Computed values

LiTbMn6O8 (R3, rhombohedral) was studied in PBE+U, where its unit-cell parameter a equals 9.069 Å and its cell parameter along the c axis equals 8.316 Å.
Within DFT (PBE), L10 NiPd is found to have a unit-cell parameter a of 2.708 Å, a cell parameter along the c axis of 3.609 Å, a density of 10.36 g/cm3, a mean nearest-neighbor separation of 2.631 Å, a distance from palladium to the closest atom in its first coordination shell of 2.631 Å and a largest Pd–ligand distance in the first coordination shell of 2.708 Å.
Ba2SnTiO6 (P4/mmm) (+1.6% biaxial strain in the (001) plane) was studied in DFT (PBE), where its unit-cell parameter a equals 5.896 Å, its cell parameter along the c axis equals 4.082 Å, its density equals 6.287 g/cm3, its mean nearest-neighbor separation equals 2.209 Å, its distance from tin to the closest atom in its first coordination shell equals 2.041 Å and its largest Sn–ligand distance in the first coordination shell equals 2.143 Å.
CdSn3O4 (P4mm, tetragonal) was studied in rev-vdW-DF2, where its unit-cell parameter a equals 3.920 Å, its cell parameter along the c axis equals 9.391 Å, its density equals 6.128 g/cm3 and its mean nearest-neighbor separation equals 2.230 Å.
Within r2SCAN meta-GGA, ordered Ge0.75Sn0.25Se0.875Te0.125 (Pm, monoclinic) (+3% isotropic strain within the (001) plane) is found to have a unit-cell parameter a of 10.24 Å, a b of 4.149 Å, a cell parameter along the c axis of 9.878 Å, a density of 5.666 g/cm3, a mean nearest-neighbor separation of 2.680 Å and a distance from selenium to the closest atom in its first coordination shell of 2.581 Å.
As measured, NiGa (Pm-3m) has a = 2.879 Å (β, CsCl type). Within DFT (PBEsol), B2 NiGa (Pm-3m, cubic) is found to have a unit-cell parameter a of 2.873 Å, a density of 8.991 g/cm3, a mean nearest-neighbor separation of 2.488 Å, a distance from nickel to the closest atom in its first coordination shell of 2.488 Å and a largest Ni–ligand distance in the first coordination shell of 2.488 Å.
Zr2Fe2AsI (R3m, rhombohedral) was studied in DFT (PBE), where its unit-cell parameter a equals 4.221 Å, its cell parameter along the c axis equals 20.85 Å, its density equals 7.680 g/cm3, its mean nearest-neighbor separation equals 2.530 Å, its distance from iodine to the closest atom in its first coordination shell equals 2.598 Å and its largest I–ligand distance in the first coordination shell equals 2.625 Å.
A nanosheet of In3Se2S was studied in r2SCAN meta-GGA, where its unit-cell parameter a equals 3.985 Å, its b equals 20.69 Å, its mean nearest-neighbor separation equals 2.600 Å, its out-of-plane distance between the outermost atoms equals 5.399 Å, its distance from indium to the closest atom in its first coordination shell equals 2.538 Å and its largest In–ligand distance in the first coordination shell equals 2.800 Å.
Within DFT (PBEsol), a sheet of HfNbSe4 (+0.5% uniaxial strain in its plane, at right angles to a shortest lattice vector) is found to have a unit-cell parameter a of 3.544 Å, a b of 6.205 Å, a mean nearest-neighbor separation of 2.609 Å, an out-of-plane distance between the outermost atoms of 3.261 Å, a distance from niobium to the closest atom in its first coordination shell of 2.603 Å and a largest Nb–ligand distance in the first coordination shell of 2.604 Å.
RuCuGa2 (P4/mmm, tetragonal) (at 6 gigapascals) was studied in DFT (PBE), where its unit-cell parameter a equals 3.110 Å, its cell parameter along the c axis equals 5.557 Å, its density equals 9.396 g/cm3, its mean nearest-neighbor separation equals 2.598 Å and its mean distance between the copper site and the 8 closest atoms equals 2.607 Å.
Within DFT (PBE), W2Mo (Fmmm, orthorhombic) (-3% [100] uniaxial strain) is found to have a unit-cell parameter a of 3.081 Å, a b of 4.543 Å, a cell parameter along the c axis of 13.58 Å, a density of 16.21 g/cm3, a mean nearest-neighbor separation of 2.733 Å and a distance from tungsten to the closest atom in its first coordination shell of 2.733 Å.
Experiment gives Tl2Cu2SnS4 (Ibam) a = 5.379, b = 11.268, c = 13.413 Å (175 K, diffraction, on the paper's own axes). Within DFT (PBEsol), Tl2Cu2SnS4 (Ibam, orthorhombic) (+1.2% isotropic strain within the (100) plane) is found to have a unit-cell parameter a of 5.142 Å, a b of 11.45 Å, a cell parameter along the c axis of 13.52 Å, a density of 6.532 g/cm3, a mean nearest-neighbor separation of 2.500 Å and a distance from sulfur to the closest atom in its first coordination shell of 2.279 Å.